Compound & Symmetry & Functional & Result & experiment \\
\hline
Cs2Cd3Te4 & Ibam & optB86b-vdW & volume 38 Å³/atom & volume = 37.08 Å³/atom (diffraction) \\
Ru2Si3 & Pbcn & revPBE & computed least direct gap 0.55 eV & band gap = 1.1 eV (300 K) \\
olivine Cd2GeO4 & - & r2SCAN meta-GGA & cohesive energy 4.02 eV per atom & - \\
In2BP3O12 & P63/m & HSE06+D3 & volume 12 Å³/atom & volume = 12.42 Å³/atom (293 K, diffraction) \\